- LuSc₄ (I4/mmm, #139): DFT-r2SCAN volume 25.8 Å³/atom
- Zr2Cu2GaAl (P-6m2): MACE-MPA-0 (machine-learned potential) volume 16.7 Å³/atom
- Y3Zr (Pm-3m): DFT-r2SCAN volume 29.8 Å³/atom
- GaAs (Cmc21): PET-OMAD-S (machine-learned potential) volume 22.7 Å³/atom; vs measured: GaAs (F-43m): volume 22.59 Å³/atom (diffraction)
- Cd4SSe2Te (C2/m): HISS volume 23.5 Å³/atom
- ordered Cd₀.₇₅Zn₀.₂₅Se (P4̄m2, #115): DFT-PBEsol volume 26.7 Å³/atom
- WCo3Al2 (P4/mmm), +1.5% biaxial strain in the (001) plane: AM05 volume 11.8 Å³/atom
- In₄AsPBi₂ (I4̄, #82): PET-MAD-S 1.6+D3(BJ) (machine-learned potential) volume 31.6 Å³/atom